* Cs2HgSe2 (C2/m), +2.4% biaxial strain in the (001) plane, other dimensions held: DFT-HSE06 calculated minimum direct band gap 2.534 eV [measured: Cs2HgSe2 (Pbam): optical gap 3.0 eV (at an unstated temperature, by diffuse reflectance, on a powder)]
* MgPb3Se2Te2 (Cmmm): revTPSS calculated minimum direct band gap 0.350 eV
* ordered Si0.375Ge0.625 (R3m, no. 160): evGW0@r2SCAN calculated minimum direct band gap 1.386 eV
* ordered ZnSnAs1.5P0.5 (C2, no. 5): evGW0@r2SCAN calculated minimum direct band gap 0.969 eV
* As1 Ba4 I1 Te2 (I4/mmm, no. 139): LAK calculated minimum direct band gap 1.218 eV
* Al1 B2 N3 (Cmc2_1, no. 36): HSEsol calculated minimum direct band gap 6.159 eV
* Al1 O6 Sc1 Zn3 (R3m, no. 160), ε_biax = -1.5% in the (11-20) plane: DFT-HSE06 calculated minimum direct band gap 3.893 eV, strain-induced change in total energy 4.572 meV atom⁻¹, average in-plane stress (tensile positive) -4.108 GPa
* Al2 Te3 (I4_1md, no. 109), lattice fixed to that of Ga2Te3: DFT (LDA) calculated minimum direct band gap 1.860 eV [measured: unstrained Al2 Te3 (hexagonal, P63mc): band gap 2.3 eV]
* Ge1 O8 Sn2 Zn2 (C2/m, no. 12): DFT-PBEsol calculated minimum direct band gap 1.766 eV
* γ-glycine (C2H5NO2) (P3_1, no. 144), 4 GPa: DD-r2SCANH calculated minimum direct band gap 9.270 eV [measured: C2H5NO2 (P31) at ambient pressure: optical gap 4.86 eV (UV-vis transmission)]
* Hf4Ni4TlInSb2 (I-4), on the lattice of Hf4Pt4TlInSb2: SCAN+rVV10 calculated minimum direct band gap 0.365 eV
* chalcopyrite AgAlS2 (I-42d): DFT-PBEsol calculated minimum direct band gap 1.817 eV [measured: band gap 3.13 eV (single crystal, room-temperature gap)]